We ran SCAN+rVV10 on Fr2TlTaO4 in Imm2 and found that its calculated widest band gap in the vicinity of the Fermi level is 3.949 eV and its calculated occupied-unoccupied gap is 3.949 eV.
We ran DFT (PBEsol) on a neutral selenium monovacancy (next to 1 Pt and 2 Sn) in a sheet of Sn2PtS4Se2 (27 atoms per supercell) and found that its calculated widest band gap in the vicinity of the Fermi level is 0.709 eV and its calculated occupied-unoccupied gap is 0.709 eV.
When Zn substituting for B in SrB2F8 in C2/m (1 in 8) is calculated with HSE06 hybrid DFT, the calculated widest band gap in the vicinity of the Fermi level is 8.200 eV, the calculated occupied-unoccupied gap is 0.847 eV, the total magnetic moment per cell is 1 μB and the maximum local spin moment is 0.284 μB.
When C substituting for N (site 2 of 8) in InAl7N8 in Pm (1 in 16) is calculated with DD-r²SCANH (remark: doubtful: the k-mesh, or the interpolation on it, may be too coarse), the calculated widest band gap in the vicinity of the Fermi level is 2.640 eV and the calculated occupied-unoccupied gap is 0.000 eV.
When MgPb3Se2Te2 in R3m, rhombohedral is calculated with optB88-vdW, the calculated widest band gap in the vicinity of the Fermi level is 0.595 eV and the calculated occupied-unoccupied gap is 0.595 eV.
When a neutral tin monovacancy (site 1 of 5) in Sn7ZnO8 in Amm2, orthorhombic (32 atoms per supercell) is calculated with HISS, the calculated widest band gap in the vicinity of the Fermi level is 1.507 eV and the calculated occupied-unoccupied gap is 0.154 eV.
We ran HSE06 hybrid DFT on a neutral Zr vacancy in HfZr2TiO8 in C2/m (36-atom cell) and found that its calculated widest band gap in the vicinity of the Fermi level is 2.195 eV, its calculated occupied-unoccupied gap is 2.124 eV, its total magnetic moment per cell is 4 μB and its maximum local spin moment is 1.104 μB.
We ran DSH+SOC on a neutral oxygen monovacancy (site 5 of 6) in ZnBiO3 in P-1, triclinic (40 atoms per supercell) and found that its calculated widest band gap in the vicinity of the Fermi level is 2.638 eV and its calculated occupied-unoccupied gap is 2.638 eV.
We ran HSE06+D3 on selenium incorporated on the iodine sublattice in calcium iodide in R-3m, rhombohedral (1 of 24 replaced) and found that its calculated widest band gap in the vicinity of the Fermi level is 3.003 eV, its calculated occupied-unoccupied gap is 1.658 eV and its total magnetic moment per cell is 1 μB. As measured, undoped CaI2 (P-3m1) has a band gap of 6.0 eV.
When Cd7ZnS7Te in R3m is calculated with HSE06 hybrid DFT, the calculated widest band gap in the vicinity of the Fermi level is 0.453 eV and the calculated occupied-unoccupied gap is 0.453 eV.
When Zr3Si3N8 in R3, rhombohedral is calculated with r2SCAN meta-GGA, the calculated widest band gap in the vicinity of the Fermi level is 2.855 eV and the calculated occupied-unoccupied gap is 2.855 eV.
We ran HSEsol on delafossite CuGaO2 in R-3m and found that its calculated widest band gap in the vicinity of the Fermi level is 2.536 eV and its calculated occupied-unoccupied gap is 2.536 eV. As measured, it has a band gap of 2.55 eV (powder, optical absorption).
We ran DFT (PBEsol) on In2Ga2P3As in Amm2 and found that its calculated widest band gap in the vicinity of the Fermi level is 0.562 eV and its calculated occupied-unoccupied gap is 0.562 eV.
When phosphorus incorporated on the copper sublattice in chalcopyrite copper aluminum sulfide (1 of 8 replaced) is calculated with DFT (PBEsol), the calculated widest band gap in the vicinity of the Fermi level is 1.054 eV and the calculated occupied-unoccupied gap is 1.054 eV. Experiment gives undoped CuAlS2 (chalcopyrite, I-42d) a band gap of 3.5 eV.
When Hg3ZnS4 in P-43m, cubic is calculated with r²SCAN+rVV10, the calculated widest band gap in the vicinity of the Fermi level is 0.365 eV and the calculated occupied-unoccupied gap is 0.365 eV.
When In substituting for Zn in ZnGeO3 in Pnma (1 in 8) is calculated with vdW-DF, the calculated widest band gap in the vicinity of the Fermi level is 1.887 eV and the calculated occupied-unoccupied gap is 0.000 eV.
When silver aluminum oxide in Pna21, orthorhombic is calculated with HSE06 hybrid DFT, the calculated widest band gap in the vicinity of the Fermi level is 2.375 eV and the calculated occupied-unoccupied gap is 2.375 eV. In the lab, it shows a band gap of 2.95 eV (powder).
When SnHg3Se4 in I-42m, tetragonal is calculated with r²SCAN+D3(BJ)-ATM, the calculated widest band gap in the vicinity of the Fermi level is 0.299 eV and the calculated occupied-unoccupied gap is 0.299 eV.
We ran HSE06+D3(BJ) on chlorine incorporated on the sulfur sublattice (site 2 of 6) in ScAs3S6 in P21/m, monoclinic (1 of 24 replaced) and found that its calculated widest band gap in the vicinity of the Fermi level is 1.092 eV and its calculated occupied-unoccupied gap is 0.000 eV.
We ran HSE12 on Ge substituting for Ga (site 2 of 8) in Ga8P5As3 in P3m1 (1 in 24) and found that its calculated widest band gap in the vicinity of the Fermi level is 1.135 eV and its calculated occupied-unoccupied gap is 0.000 eV.
When ThNAt in P4/nmm is calculated with r²SCAN+rVV10, the calculated widest band gap in the vicinity of the Fermi level is 2.905 eV and the calculated occupied-unoccupied gap is 2.905 eV.
We ran HSE06 hybrid DFT on SrZn2P2 in P-3m1, trigonal and found that its calculated widest band gap in the vicinity of the Fermi level is 1.478 eV and its calculated occupied-unoccupied gap is 1.478 eV. When it is measured, the band gap is 1.7 eV (powder, diffuse reflectance).
When a neutral Lu vacancy in LuPO4 in I41/a (24-atom cell) is calculated with DD-RSH-CAM, the calculated widest band gap in the vicinity of the Fermi level is 6.229 eV, the calculated occupied-unoccupied gap is 2.625 eV, the total magnetic moment per cell is 3 μB and the maximum local spin moment is 0.616 μB. As measured, undoped LuPO4 (I41/amd) has an optical gap of 8.6 eV (host exciton creation energy).
We ran vdW-DF2 on Cu2InAlS4 in I-42m, tetragonal (remark: doubtful: the result may have an error that comes from the set-up or the analysis) and found that its calculated widest band gap in the vicinity of the Fermi level is 0.262 eV.